* Cu<sub>2</sub>F<sub>8</sub>GdK in I422, #97: r²SCAN maximum atomic magnetic moment μ<sub>max</sub> 6.88 Bohr magnetons, magnetic polarization J 0.00 T, energy of the lowest non-ferromagnetic order relative to the ferromagnetic state -1 meV per magnetic atom
* spinel LiO<sub>4</sub>V<sub>2</sub>: r²SCAN maximum atomic magnetic moment μ<sub>max</sub> 1.17 Bohr magnetons, magnetic polarization J 0.51 T, Fermi-level spin polarization magnitude 99 %, energy of the lowest non-ferromagnetic order relative to the ferromagnetic state 8 meV per magnetic atom
* GeMn<sub>2</sub>Rh<sub>4</sub>Ti in P4/nmm, #129: r²SCAN maximum atomic magnetic moment μ<sub>max</sub> 3.95 Bohr magnetons, magnetic polarization J 1.03 T, Fermi-level spin polarization magnitude 48 %, energy of the lowest non-ferromagnetic order relative to the ferromagnetic state 43.6 meV per magnetic atom
* inverse Heusler CoFe<sub>2</sub>Si in F-43m, #216: GGA-PBE maximum atomic magnetic moment μ<sub>max</sub> 2.64 Bohr magnetons, magnetic polarization J 1.31 T, Fermi-level spin polarization magnitude 70 %, energy of the lowest non-ferromagnetic order relative to the ferromagnetic state 121 meV per magnetic atom [observed: saturation moment per atom 1.3 μB (polycrystal, 1.8 K, SQUID magnetometry)]